Calculated properties

Cl6Cs2CuSb (Fm-3m, no. 225); hybrid DFT (HSE06); E_f -1.4 eV per atom
ordered Na0.5Li0.5CuO2 (P-1, no. 2); DFT (PBEsol); E_f -1.1 eV per atom
vacancy-ordered double perovskite Cs2SnCl6 (Fm-3m); the Bethe-Salpeter equation (on r2SCAN's bands); BSE binding energy of the lowest singlet exciton 1.258 eV; energy of the first bright exciton relative to the lowest singlet exciton 468 meV; energy spacing from the lowest singlet exciton (S1) to the first nondark one 468 meV; total oscillator strength f_tot of the first bright exciton 0.87 per nm³; oscillator strength of the first bright exciton along its strongest polarization direction 0.9 per nm³; exciton singlet–triplet splitting 227.4 meV
CdLi4P2 (Pmm2, no. 25); an optimally tuned hybrid (PBE-based); tuned short-range Hartree–Fock exchange fraction 25.0 %; WF spread Ω for the orbital used to tune the hybrid 2.82 Å²
Br3CsSn (R-3c, no. 167); r2SCAN+rVV10; average volume per atom 38 A^3/atom
K3WO3(PO4) (P3m1); hybrid DFT (HSE06); calculated VBM–CBM gap 5.0 eV
β-B2O3; DFT (r2SCAN); D_calc 3.10 g/cm^3; formation energy ΔEcp relative to the most competing phases 11 meV atom⁻¹; cohesive energy (E_coh) 6.71 eV per atom [measured: density = 3.11 g/cm³ (B2O3-II); B2O3 (phase not stated): cohesive energy = 6.18 eV per atom]
Cs2O2Zn (I4/mmm, no. 139); DFT (r2SCAN); net spin moment 0.0 μB/atom
MgP4Rh6 (P-6m2, no. 187); DFT (r2SCAN); average volume per atom 14 A^3/atom [measured: volume = 13.69 Å³/atom (diffraction)]
CaF8Pb3 (Pm-3m, no. 221); DFT (r2SCAN); net spin moment 0.0 μB/atom
F7Zn3 (Pmmm, no. 47), wavelength: 633, thickness: 10; DFT (PBEsol); lowest plasma energy ħω_p over all polarisations 0.32 eV
Al3AsSSe2 (Amm2, no. 38); r2SCAN+rVV10; D_calc 3.48 g/cm^3; formation energy ΔEcp relative to the most competing phases 17 meV atom⁻¹; cohesive energy (E_coh) 4.18 eV per atom
PbS (Immm, no. 71); DFT (r2SCAN); electron density-of-states effective mass 0.59 m_e; electron effective mass in the lightest direction 0.24 m_e; largest principal value of the conduction-band effective mass tensor 0.60 m_e; energy separation to the next conduction band at the CBM 0.46 eV; density of states effective mass of holes mdh 0.92 m_e; lowest hole effective mass in any crystal direction 0.25 m_e [measured: PbS (Fm-3m): electron mass = 0.1 m_e, hole mass = 0.1 m_e]
Ir2Y5 (C2/c, no. 15); DFT (r2SCAN); D_calc 7.45 g/cm^3; formation energy ΔEcp relative to the most competing phases -6 meV atom⁻¹; cohesive energy (E_coh) 5.66 eV per atom; total DOS at the Fermi energy 0.92 per eV per atom
N2Na2O5 (P1, no. 1); DFT (PBEsol); average volume per atom 13 A^3/atom
BaAuIn3 (I4mm); r2SCAN+rVV10, from the Fermi surface; directionally averaged Drude plasma energy 5.22 eV
Ca3LuPd4 (Im-3m, no. 229); DFT (r2SCAN); orientationally averaged coefficient of linear thermal expansion αL at room temperature from fully quasiharmonic r²SCAN calculations 20.6 10⁻⁶/K; r2SCAN phonon-mode CTE compensation ratio −α_neg/α_pos at room temperature 0.0 %
C2Cs3Pd (P-31m, no. 162); DFT (r2SCAN); E_f 0.0 eV per atom
BNi (Cmcm, no. 63); r2SCAN+rVV10; D_calc 7.35 g/cm^3; formation energy ΔEcp relative to the most competing phases 1 meV atom⁻¹; cohesive energy (E_coh) 5.86 eV per atom; total DOS at the Fermi energy 0.26 per eV per atom [measured: density = 7.17 g/cm³ (orthorhombic, theoretical density from lattice)]
Ge3Na4O12Zr2 (R-3c, no. 167); DFT (r2SCAN); average volume per atom 14 A^3/atom [measured: Ge3Na4O12Zr2 (R-3): volume = 13.77 Å³/atom (diffraction)]
Ca2Mg2GeSi (P4mm); r2SCAN with independent particles and G0W0's gap; IPA optical dielectric constant 14.21; spread in the absorption edge across light polarizations 0.78 eV
B2K3Nb3O12 (P31m, no. 157); a learned potential, harmonic, on a structure that the potential relaxed and DFT didn't; frequency of the softest zone-centre optic mode with a machine-learning interatomic potential (negative when imaginary) 83 cm⁻¹; ML-potential frequency of the top Gamma-point phonon excluding the LO shift 1342 cm⁻¹; MLIP-predicted frequency of the softest cell-doubling mode (negative for an unstable mode) 7 cm⁻¹; most negative phonon frequency (MLIP, 0 if no imaginary modes) 0 cm⁻¹; maximum phonon frequency (machine-learning potential) 1445 cm⁻¹; mean phonon frequency ⟨ω⟩ (MLIP) 417 cm⁻¹
spinel Al2MgS4; DFT (r2SCAN); E_f -1.4 eV per atom
BGaO4Ra (I-4, no. 82); hybrid DFT (HSE06); calculated Eg (direct) 5.50 eV
Na3S3SbSe (R3m, no. 160); DFT (PBEsol); average volume per atom 23 A^3/atom
InLi2Zn (F-43m, no. 216); r2SCAN+rVV10; second-highest principal plasma energy divided by the highest 1
AlF4Li (Imm2, no. 44); DFT (r2SCAN); E_f -3.6 eV per atom
Ga6S7 (P3m1, no. 156); DFT (PBEsol); D_calc 3.82 g/cm^3
Sr3YSbTe3 (P4/mmm), gap: HSE06, wavelength: 589, thickness: 500; r2SCAN with spin-orbit coupling, by independent particles and with the shift to HSE06's gap (remark: rough); α_SOC(589 nm) 8.93 per μm
K2BeSnSb2 (Pm); DFT (r2SCAN); average volume per atom 33 A^3/atom
Ni4P9Si3 (R3, no. 146); DFT (r2SCAN); net spin moment 0.0 μB/atom
BaGa2Se4 (Cccm); r2SCAN+rVV10; average volume per atom 29 A^3/atom